Sc₂ZrIn in P4/mmm, #123 by LDA (remark: without LO-TO splitting) => highest phonon wavenumber at q = 0 (without LO–TO splitting) 218 1/cm
MoFe3Si2 in P4/mmm, -0.8% uniaxial strain along [001] by HISS => D(E) averaged from about 0.2 eV below to about 0.2 eV above E_F 0.254 states/eV per atom
spinel Ni₂GeO₄ by HISS (remark: without LO-TO splitting) => highest phonon wavenumber at q = 0 (without LO–TO splitting) 814 1/cm
HfW2O8 in P-3m1, +0.8% biaxial strain in the (0001) plane by HSE06+D3 => lowest Γ-point phonon frequency excluding acoustic modes (imaginary reported as negative) 54.83 1/cm
HgSnF₆ in R-3, #148 by PET-MAD-S 1.6 (machine-learned potential) => formation enthalpy -2.30 eV atom⁻¹
TaHfRu₆ in P4/mmm, #123 by PET-OMAD-S (machine-learned potential) => single-crystal elastic constant C44 125.7 GPa, Poisson's ratio (Voigt–Reuss–Hill average) 0.338, polycrystalline longitudinal sound velocity 5.318 km/s, v_t (polycrystal) 2.634 km/s, Debye characteristic temperature from elastic data 360.4 K
Pt₂Si in Immm, #71 by rVV10 => formation enthalpy -0.34 eV atom⁻¹ [measured: Pt2Si (I4/mmm): formation enthalpy = -190 kJ/mol (298.15 K, calorimetry)]
AuAg in R-3m by LDA => D(E) averaged from about 0.2 eV below to about 0.2 eV above E_F 0.267 states/eV per atom, Fermi-surface average of v_F 13.57 10⁵ m/s, Drude ħω_p (rms average over x, y and z) 8.807 eV, intraband plasma frequency ω_p (E ∥ ab) 8.985 eV, Drude plasma frequency for light polarized along c 8.440 eV, ρ_0λ averaged over transport directions 8.756 10⁻¹⁶ Ω m² [measured: Au0.5Ag0.5 (alloy, Fm-3m): plasma energy = 9.02 eV (film, Drude term of a Drude plus two-critical-point model)]